{"compound": "Li3InP2", "space_group": "P42/nmc, #137", "method": "HSE06", "calculated minimum direct band gap [eV]": 1.77, "bandgap calculated with spin–orbit coupling (SOC) [eV]": 1.75, "volumetric mass density [g cm⁻³]": 3.07, "energy relative to competing phases [meV atom⁻¹]": -42, "experiment": "Li3InP2 (I41/acd): band gap = 1.99 eV (powder, UV-Vis reflectance)"}
{"compound": "Si4P4SeS", "space_group": "Cm, #8", "method": "r2SCAN", "calculated minimum direct band gap [eV]": 1.52}
{"compound": "YSiTe3", "space_group": "R-3, #148", "method": "HSE06", "calculated minimum direct band gap [eV]": 1.83}
{"compound": "Cs2PdC2", "space_group": "P-3m1", "method": "HSE06", "calculated minimum direct band gap [eV]": 2.61, "bandgap calculated with spin–orbit coupling (SOC) [eV]": 2.49}
{"compound": "ZrNb2WO10", "space_group": "P1, #1", "method": "r2SCAN", "calculated minimum direct band gap [eV]": 2.66}
{"compound": "Cs2(NO3)(N3)", "space_group": "P-421m", "method": "HSE06", "calculated minimum direct band gap [eV]": 3.86, "bandgap calculated with spin–orbit coupling (SOC) [eV]": 3.74}
{"compound": "KCu2SbSe4", "space_group": "I-42m, #121", "method": "HSE06", "calculated minimum direct band gap [eV]": 1.66, "volumetric mass density [g cm⁻³]": 4.68, "energy relative to competing phases [meV atom⁻¹]": 64}
{"compound": "Na2AgBi", "space_group": "Cmcm, #63", "method": "HSE06", "calculated minimum direct band gap [eV]": 1.02}